Simulation summary

formula	symmetry	case	method	remark	top optical phonon [cm-1]	observed
InTe	P63/mmc	on the lattice of InSe	rev-vdW-DF2	without LO-TO splitting	232	-
Y2ZnP2Br2	R3m, rhombohedral	-	PET-OMat-S (machine-learned potential)	without LO-TO splitting	371	-
ordered InSe0.625S0.375	Pm, monoclinic	-	PET-OMat-S+D3(BJ) (machine-learned potential)	without LO-TO splitting	277	-
GaHF2	P4/mmm, tetragonal	-	PBE	without LO-TO splitting	1829	-
KZrPBr2	P-6m2, hexagonal	-	PBEsol	without LO-TO splitting	322	-
HfSi2GeO8	Cm, monoclinic	-	SevenNet-0 (machine-learned potential)	without LO-TO splitting	935	-
ordered In0.5Al0.5N	P3m1, trigonal	+0.75% biaxial strain in the (0001) plane	LDA	without LO-TO splitting	715	-
TiSiC2	P3m1	+2% biaxial strain in the (0001) plane	LDA	without LO-TO splitting	728	-
Pb3ZnS2Se2	P3m1, trigonal	-	MACE-MPA-0 (machine-learned potential)	without LO-TO splitting	242	-
nickeline (NiAs)	P63/mmc	-1% biaxial strain in the (0001) plane	MACE-MPA-0 (machine-learned potential)	without LO-TO splitting	271	-
hexagonal-diamond germanium	-	+1.5% shear strain between [1-100] and [0001]	PET-OMAD-S (machine-learned potential)	without LO-TO splitting	285	unstrained Ge (4-layer polytype, P63/mmc): highest zone-centre phonon = 299 cm⁻¹ (powder, Raman)
Sr2ScNbO6	I4/m	-	MACE-MPA-0 (machine-learned potential)	without LO-TO splitting	769	-
Ca2AuN	Fm-3m	-	PBEsol	without LO-TO splitting	219	-
lanthanum dihydride	Fm-3m, cubic	on the lattice of LuH2	PET-OMat-S (machine-learned potential)	without LO-TO splitting	1349	-
Pb2ScNbO6	Amm2	-	MACE-MPA-0 (machine-learned potential)	without LO-TO splitting	696	-
RuRhPtNi	Pmmm, orthorhombic	-	SevenNet-0 (machine-learned potential)	without LO-TO splitting	204	-